Calculated properties

scheelite-type SrMoO$_{4}$, uniaxially strained by +3% along [001] by PBE => mean transverse normal strain -0.726 %
CsMn$_{2}$P$_{2}$ (I4/mmm) by PBEsol (remark: doubtful: the run may have ended in a false, metastable or unconverged electronic or spin state; without LO-TO splitting) => maximum zone-center phonon frequency (no LO-TO splitting) 386 1/cm
MoNb$_{2}$CN$_{2}$ (P3m1) by r²SCAN => ΔE$_{f}$ -0.73 eV atom⁻¹
NbSi$_{3}$C$_{2}$Ge$_{2}$ (P3m1) by PBE (remark: doubtful: it includes the strain energy of another functional's geometry) => ΔE$_{f}$ 0.14 eV atom⁻¹
LaFe2Ge2 (I4/mmm) by RPBE => atomic volume 17.9 Å3/atom
K2Ag2SeTe (P4mm) by PBEsol => lowest optical phonon frequency at Γ (imaginary shown as negative) 22.38 1/cm
SrNbAsS$_{6}$ (P312) by SevenNet-0 (machine-learned potential) => isotropic shear modulus μ (Hill approximation) 9.06 GPa, polycrystalline Young's modulus (Hill) 25.31 GPa, C11 69.62 GPa, C12 43.94 GPa, C13 28.43 GPa, C33 44.73 GPa
Ga$_{2}$NP (R3m) by PBE => ΔE$_{f}$ -0.25 eV atom⁻¹
SnZnSSe, 2D sheet, +2% in-plane uniaxial strain perpendicular to the shortest lattice vector by HSE06 => theoretical bandgap energy 0.76 eV
MgCdSn$_{2}$O$_{6}$ (R3), biaxial ε$_{∥}$ = +1%, (0001) plane by PBE => theoretical bandgap energy 1.48 eV
TaNbO5 (Immm), at 3 GPa by PBE => unit-cell edge length a 3.841 Å, b lattice parameter 7.738 Å, lattice parameter c 13.09 Å, D$_{calc}$ 6.041 g/cc, mean distance to the closest neighbouring atom 1.933 Å, shortest bond length from O to its first coordination sphere 1.900 Å
CaZn$_{3}$O$_{4}$ (Amm2), biaxial ε$_{∥}$ = -1%, (010) plane by HSE06@PBE => theoretical E$_{g}$ (direct) 2.980 eV
La$_{2}$TiO$_{5}$ (Pnma), uniaxially strained by -2% along [100] by PBE => atomic volume 15.6 Å3/atom [expt.: unstrained La2TiO5 (Pnma): volume 15.32 Å³/atom (diffraction)]
Ho-Co-Ga compound HoCo₂Ga₂ (Fddd, orthorhombic) by PBE => ΔE$_{f}$ -0.37 eV atom⁻¹
Mg$_{10}$GeBi (C2), biaxial ε$_{∥}$ = +1.6%, (001) plane by LDA => atomic volume 22.0 Å3/atom
BaGa2H2 (P-3m1), -1.5% uniaxial strain along [0001] by PBEsol => electronic density of states near the Fermi level (within about 0.2 eV) 0.051 states/eV per atom, ΔE vs. the undeformed cell 0.773 meV atom⁻¹, tension-positive uniaxial stress -0.737 GPa